First-principles data

* monoclinic Se₆TeZr₂ (No. 12): WC calculated band gap 0.54 eV
* RuGe (Pm-3m): DFT (LDA) (remark: without LO-TO splitting) highest zone-center phonon frequency 169 cm-1
* monoclinic ordered Zr₀.₅Ti₀.₅Ge₀.₅Si₁.₅ (No. 5): DFT-PBEsol volume 15.5 Å³/atom
* monoclinic ordered Hf₀.₂₅Zr₀.₇₅O₂ (No. 6): DFT-r2SCAN volume 10.1 Å³/atom
* tetragonal AsBaGeRh₂ (No. 107), (001) biaxial strain, ε∥ = +3%, ε⊥ = 0: r2SCAN+SOC density of states within about 0.2 eV of the Fermi level 0.548 states/eV per atom, energy relative to the unstrained cell 24.26 meV/atom, mean in-plane stress, positive in tension 5.322 GPa
* rhombohedral CaCoF₆ (No. 166): PET-OMat-S (machine-learned potential) (remark: without LO-TO splitting) highest zone-center phonon frequency 596 cm-1
* orthorhombic F₃H₂P (No. 63), P = 2 GPa: rVV10 volume 10.2 Å³/atom
* hexagonal AlB₂ (No. 191), ε_[0001] = +1%, uniaxial: MACE-MPA-0 (machine-learned potential) (remark: without LO-TO splitting) highest zone-center phonon frequency 644 cm-1; vs measured: unstrained AlB2 (hexagonal AlB2-type, P6/mmm): highest zone-centre phonon 980 cm⁻¹ (Raman scattering)
* ScGaF6 (Fm-3m), on the lattice of ScAlF6: GW (G0W0@HSE06) calculated band gap 11.97 eV
* monoclinic ordered Hf₀.₅Ti₀.₅Se₂ (No. 4): B1WC calculated band gap 0.88 eV
* orthorhombic ordered CaMgSn₀.₅Ge₀.₅ (No. 74): SCAN+rVV10 (remark: doubtful: it includes the strain energy of another functional's geometry) energy of mixing from CaMgSn and CaMgGe in the P4/nmm structure 13.95 meV/atom
* monoclinic Br₄Cl₂Rb₂Zr (No. 12): DD-RSH-CAM calculated smallest direct gap 5.678 eV
* CaAgSn3 (I4mm), on the lattice of BaAgSn3: DFT-r2SCAN (remark: without LO-TO splitting) highest zone-center phonon frequency 163 cm-1
* monoclinic BrClFr (No. 12), P = 3 GPa: DFT-HSE06 calculated band gap 3.19 eV
* Pd3CuAu2In6 (R-3): DFT (LDA) formation energy -0.32 eV/atom
* NbWV4 (F-43m), on the lattice of MnWV4: WC density of states within about 0.2 eV of the Fermi level 0.515 states/eV per atom